DFT results

| formula | space group | measured | theory | remark | calculated band gap [eV] |
|---|---|---|---|---|---|
| ZnGa3ON3 | P1 | - | DFT-r2SCAN | - | 1.7 |
| ordered Mg0.5Cd0.5Se | P-4m2 | - | DD-r2SCANH with spin-orbit coupling | - | 3.0 |
| Ag1 Bi1 P2 Se6 | R-3 | band gap 1.4 eV (powder, 295 K, diffuse reflectance) | an optimally tuned hybrid with spin-orbit coupling | - | 1.8 |
| Al1 Ce2 Pt6 | P-3m1 | - | DFT-r2SCAN | - | 0.0 |
| Ca3MoO6 | Cmc21 | - | DFT-HSE06 | - | 2.8 |
| stannite-type Cu2MgSnSe4 | - | - | DFT-HSE06 | - | 1.0 |
| ordered CdTe0.8S0.2 | P3m1 | - | evGW0 | - | 1.3 |
| Nb2 O9 Sr4 | P-3c1 | - | DD-r2SCANH with spin-orbit coupling | - | 6.7 |
| Bi4 O7 | P-1 | band gap 1.89 eV (optical gap quoted from earlier work) | DFT-HSE06 | - | 2.2 |
| wurtsalt ZnZrN2 | - | - | r2SCANh | - | 3.2 |
| Ca1 S3 Y2 | P-3m1 | - | DFT-r2SCAN | - | 0.0 |
| Al3 O7 Sm1 Sr1 | Cmm2 | - | DFT-HSE06 | 4f levels left out | 6.0 |
| MgSiO3 post-perovskite | Cmcm | MgSiO3 (enstatite, Pbca): band gap 8.8 eV (300 K, normal-incidence specular reflectance) | DD-r2SCANH | - | 9.0 |
| Co1 Ni1 Pt2 | P4/mmm | - | DFT-r2SCAN | - | 0.0 |
| Sr4Al6O12S | I-43m | - | DFT-HSE06 | - | 4.5 |
| kesterite-type Cu2ZnGeSe4 | - | band gap 1.38 eV (powder, diffuse reflectance) | DFT-HSE06 | - | 1.1 |
| Ba1 Cu1 Sc1 Se3 | Cmcm | - | DFT-r2SCAN | - | 0.9 |
| Co1 Ge1 Nb4 | P4/mcc | - | DFT-r2SCAN | - | 0.0 |
| As1 N9 | P21/c | - | DFT-HSE06 | - | 4.8 |
| Cu1 Ga5 Ti4 | P4/m | - | DFT-r2SCAN | - | 0.0 |
| Al2 N1 Ta3 | P4132 | - | DFT-r2SCAN | - | 0.0 |
| ordered In0.25Ga0.75Sb | P-43m | In0.25Ga0.75Sb (alloy, F-43m): band gap 0.5 eV (polycrystal, 300 K, electrical and optical) | DFT-HSE06 | - | 0.5 |
| Cs2Ca2Be3F12 | P213 | - | DFT-HSE06 | - | 9.4 |
| Hf2SeS5 | Pm | - | DD-r2SCANH with spin-orbit coupling | - | 1.9 |